Calculated properties

Q: What does DFT (r2SCAN) give for FeCaSrBaS6 (F-43m) (remark: without LO-TO splitting)?
A: The highest zone-center phonon frequency is 387 cm⁻¹.

Q: What does DFT (PBEsol) give for Ge3SeTe2 (P3m1) (under biaxial strain of -1.2% in the (0001) plane) (remark: without LO-TO splitting)?
A: The highest zone-center phonon frequency is 189 cm⁻¹.

Q: What does DFT (PBEsol) give for AlZn3Sr (I4mm) (remark: without LO-TO splitting)?
A: The highest zone-center phonon frequency is 270 cm⁻¹.

Q: What does PET-MAD-S 1.6 (machine-learned potential) give for PbGe3Si (Imm2) (uniaxial [010] strain of +3%, laterally clamped) (remark: without LO-TO splitting)?
A: The highest zone-center phonon frequency is 423 cm⁻¹.

Q: What does MACE-MPA-0 (machine-learned potential) give for Ni2LuLa2 (Cmmm) (remark: without LO-TO splitting)?
A: The highest zone-center phonon frequency is 144 cm⁻¹.

Task: estimate the r2SCAN+D3(BJ) result for CoAsO4 (C2/m) (+2.4% biaxial strain in the (100) plane, other dimensions held) (remark: without LO-TO splitting).
Answer: highest zone-center phonon frequency 653 cm⁻¹

Q: What does rVV10 give for C5N4 (R3c) (external pressure of 1 GPa) (remark: without LO-TO splitting)?
A: The highest zone-center phonon frequency is 2290 cm⁻¹.

Task: estimate the PET-OMat-S (machine-learned potential) result for In2HgSeTe3 (P1) (remark: without LO-TO splitting).
Answer: highest zone-center phonon frequency 181 cm⁻¹

Q: What does DFT (PBEsol) give for wurtzite AlN (P63mc) (sheared by +2.25% between the [0001] and [11-20] axes) (remark: without LO-TO splitting)?
A: The highest zone-center phonon frequency is 715 cm⁻¹.
Measurements on AlN (F-43m) find a highest zone-centre phonon of 646 cm⁻¹ (film, infrared spectroscopic ellipsometry).

Q: What does rVV10 give for GaSnInF6 (P3) (remark: without LO-TO splitting)?
A: The highest zone-center phonon frequency is 483 cm⁻¹.

Task: estimate the rVV10 result for Sc3BiS2Te4 (R3m) (remark: without LO-TO splitting).
Answer: highest zone-center phonon frequency 258 cm⁻¹

Task: estimate the PET-OMat-S (machine-learned potential) result for GaAlIn2Se4 (P1) (remark: without LO-TO splitting).
Answer: highest zone-center phonon frequency 366 cm⁻¹

Q: What does DFT (PBEsol) give for InAl3P2As2 (P3m1) (remark: without LO-TO splitting)?
A: The highest zone-center phonon frequency is 430 cm⁻¹.

Q: What does DFT (PBEsol) give for Be2KCsBr6 (Cm) (+1.5% (100) biaxial strain, out-of-plane dimension fixed) (remark: without LO-TO splitting)?
A: The highest zone-center phonon frequency is 539 cm⁻¹.

Q: What does PET-OMat-S (machine-learned potential) give for hcp Co (P63/mmc) (remark: without LO-TO splitting)?
A: The highest zone-center phonon frequency is 264 cm⁻¹.

Task: estimate the DFT (PBEsol) result for BaCaF2 (R-3m) (+0.8% uniaxial strain along [11-20]) (remark: without LO-TO splitting).
Answer: highest zone-center phonon frequency 310 cm⁻¹

Task: estimate the PET-OMAD-S (machine-learned potential) result for Ge3SnSeTe3 (P4/mmm) (remark: without LO-TO splitting).
Answer: highest zone-center phonon frequency 139 cm⁻¹

Task: estimate the DFT (PBEsol) result for ZnHg2CdTe4 (P-4m2) (remark: without LO-TO splitting).
Answer: highest zone-center phonon frequency 175 cm⁻¹

Q: What does DFT (PBEsol) give for SrZn3O4 (Pm-3m) (remark: without LO-TO splitting)?
A: The highest zone-center phonon frequency is 594 cm⁻¹.

Q: What does DFT (r2SCAN) give for CoWF6 (R-3) (on the lattice of MnWF6) (remark: doubtful: it relaxed to a cell whose proportions differ from the given one's by over 8%; without LO-TO splitting)?
A: The highest zone-center phonon frequency is 591 cm⁻¹.

Task: estimate the DFT (r2SCAN) result for SnInSb (P63mc) (uniaxially strained by -1.2% along [0001]) (remark: without LO-TO splitting).
Answer: highest zone-center phonon frequency 134 cm⁻¹

Q: What does GFN1-xTB (tight binding) give for SiGe4C (P3m1) (external pressure of 1.5 GPa) (remark: without LO-TO splitting)?
A: The highest zone-center phonon frequency is 529 cm⁻¹.

Q: What does DFT (r2SCAN) give for TlYSSe (P-6m2) (uniaxially strained by -3.6% along [0001]) (remark: without LO-TO splitting)?
A: The highest zone-center phonon frequency is 282 cm⁻¹.

Task: estimate the DFT (PBEsol) result for CdHg4S5 (I-4m2) (remark: without LO-TO splitting).
Answer: highest zone-center phonon frequency 273 cm⁻¹